Ni3B2 in C2/c / r2SCAN / magnetization M 0.00 μ_B/atom
FeB3O6 in P-1 / r²SCAN+U / magnetization M 0.00 μ_B/atom
LaY2GaO6 in Cmc21 / r2SCAN / magnetization M 0.00 μ_B/atom
BaRu2O6 in Amm2 / r2SCAN / magnetization M 0.00 μ_B/atom
YCuSe2 in P3m1 / r2SCAN / magnetization M 0.00 μ_B/atom
CuCoSeCl in I212121 / r2SCAN / magnetization M 0.00 μ_B/atom
Cs2CaO2 in Ibam / r2SCAN / magnetization M 0.00 μ_B/atom
Zr4Rh7Si6 in Im-3m / r2SCAN / magnetization M 0.00 μ_B/atom
Sc2TiPt5 in I4/mmm / PBE / magnetization M 0.19 μ_B/atom
TaVO4 in I41md / r²SCAN+rVV10 / magnetization M 0.33 μ_B/atom
NaAsTeO6 in P312 / r2SCAN / magnetization M 0.00 μ_B/atom
BeSiO3 in Cmce / r2SCAN / magnetization M 0.00 μ_B/atom
Y2AsI2 in P-3m1 / r²SCAN+rVV10 / magnetization M 0.00 μ_B/atom
calcite-type VBO3 in R-3c / r²SCAN+rVV10 / magnetization M 0.40 μ_B/atom [expt.: net moment = 0.362 μB/atom (from static magnetisation)]
GdIr2B2 in Fddd / PBE / magnetization M 0.00 μ_B/atom
CaMnO2 in P42/mmc / r²SCAN+U / magnetization M 0.00 μ_B/atom
Cs3Mn2F9 in Cm / r²SCAN+U+rVV10 (remark: the magnetic order is undecided) / magnetization M 0.57 μ_B/atom
Ni2FeTaO6 in R3 / r²SCAN+rVV10 / magnetization M 0.00 μ_B/atom
Rb2SnI4Cl2 in I4/mmm / r2SCAN / magnetization M 0.00 μ_B/atom
Na3Sr9P7 in P-6 / r2SCAN / magnetization M 0.00 μ_B/atom
BeB2C2 in Imm2 / r2SCAN / magnetization M 0.00 μ_B/atom
ZrW8Al in P4/m / PBE / magnetization M 0.00 μ_B/atom
Cs2SnI2Cl2 in I4/mmm / r2SCAN / magnetization M 0.00 μ_B/atom
Fe2O3 in P3121 / r²SCAN+U / magnetization M 0.00 μ_B/atom [expt.: Fe2O3 (γ, spinel, Fd-3m): saturation moment per atom = 0.46 μB]
TiCrCo2Si2 in I-42d / r2SCAN / magnetization M 0.00 μ_B/atom
PaRhZn in P-6m2 / r2SCAN / magnetization M 0.00 μ_B/atom
PdCu4 in P42/m / r2SCAN / magnetization M 0.00 μ_B/atom
WTeS in P63mc / r²SCAN+D4 / magnetization M 0.00 μ_B/atom
Mg3NiO4 in I4/mmm / r²SCAN+U / magnetization M 0.00 μ_B/atom
alpha-NaMnO2 in C2/m / r²SCANh / magnetization M 0.00 μ_B/atom
ZrCo2Al5 in I4/mmm / r2SCAN / magnetization M 0.06 μ_B/atom
Li4As2O7 in C2/m / PBE / magnetization M 0.00 μ_B/atom